DFT results

optB88-vdW run on zinc-blende SiGe finished: electron effective mass = 0.27 electron masses
LAK run on rubidium graphite (RbC₈) (space group Fddd), at 8 GPa (remark: doubtful) finished: density of states within about 0.4 eV of the Fermi level = 0.159 states/eV per atom
GGA-PBEsol run on Ga₄PAs₃ (space group Pm), at 1 GPa finished: volume = 21.7 Å³ per atom
MACE-MPA-0 (machine-learned potential) run on lanthanum copper oxyselenide (LaCuOSe) (space group P4/nmm) finished: volume = 18.4 Å³ per atom; vs expt.: volume 18.19 Å³/atom (diffraction)